Computed values

According to DFT (PBE), lead zirconium tin oxide (Pb2ZrSnO6) (No. 123) has a computed direct band gap of 2.470 eV.

According to PBE0@PBE, MgGeO2 (No. 99) has a computed bandgap energy of 3.00 eV.

According to PET-OMAD-S (machine-learned potential), indium gallium aluminum antimonide (InGaAlSb3) (No. 156) has a GH of 23.25 GPa, a modulus of elasticity (Hill average) of 59.81 GPa, an elastic stiffness coefficient c11 of 78.28 GPa, an elastic stiffness coefficient c12 of 32.62 GPa, an elastic stiffness coefficient c13 of 26.01 GPa and an elastic stiffness coefficient c33 of 93.71 GPa.

At the PET-OMAD-S (machine-learned potential) level, rock salt gallium monophosphide shows a formation energy of -0.06 eV/atom. When GaP (sphalerite, F-43m) is measured, the formation enthalpy is -24.4 kcal/mol, or -0.529 eV/atom (298 K, dissociation pressure).

According to DFT (LDA), the Ag-Cu-Ni-Sn compound AgCuNiSn (No. 31) has a formation energy of 0.01 eV/atom.

At the DFT (LDA) level, ordered Ga0.75Al0.25As0.25P0.5Sb0.25 (No. 38) shows a CBM effective mass of 0.15 m₀.

At the MACE-MPA-0 (machine-learned potential) level, 3C-SiC (F-43m) (+2% uniaxial strain along [001], other dimensions held) (remark: without LO-TO splitting) shows a highest phonon wavenumber at q = 0 (without LO–TO splitting) of 728 1/cm. When unstrained SiC (3C (zinc blende), F-43m) is measured, the highest zone-centre phonon is 797.5 cm⁻¹ (292 K, FTIR reflectance).

At the hybrid DFT (HSE06) level, ordered CuIn0.5Al0.5O2 (No. 10) (-0.8% biaxial strain in the (001) plane) shows a computed direct band gap of 2.503 eV.